Formula & Symmetry & Case & Functional & Remark & Highest Γ-point phonon frequency [1/cm] & experimental value \\
\hline
hexagonal BaAgAs & No. 194 & - & PBEsol & without LO-TO splitting & 167 & - \\
TaWTiRu & F-43m & - & MACE-MPA-0 (machine-learned potential) & without LO-TO splitting & 242 & - \\
tetragonal RhSe$_2$ & No. 136 & - & PBE & without LO-TO splitting & 248 & - \\
cubic Mg$_2$Sn & - & biaxially strained by -1% in the (001) plane & PET-OMat-S (machine-learned potential) & without LO-TO splitting & 213 & unstrained Mg2Sn (antifluorite, Fm-3m): highest zone-centre phonon = 221 cm⁻¹ (ceramic, 300 K, Raman spectroscopy) \\
cubic Li$_3$AuO & No. 221 & - & PBEsol & without LO-TO splitting & 515 & - \\
TaAlN2 & P3m1 & - & PBEsol & without LO-TO splitting & 677 & - \\
tetragonal KRh$_2$P$_2$ & No. 139 & - & PET-OMAD-S (machine-learned potential) & without LO-TO splitting & 374 & - \\
gamma-TiAl & P4/mmm & at 15 GPa & PBEsol & without LO-TO splitting & 373 & - \\
rhombohedral MgCN$_2$ & No. 166 & - & PET-OMAD-S (machine-learned potential) & without LO-TO splitting & 2124 & - \\
zinc-blende BeS & F-43m & - & PBEsol & without LO-TO splitting & 575 & - \\
cubic CuAl & No. 221 & - & PBEsol & without LO-TO splitting & 254 & - \\
MnP-type PtSi & - & - & PBEsol & without LO-TO splitting & 410 & - \\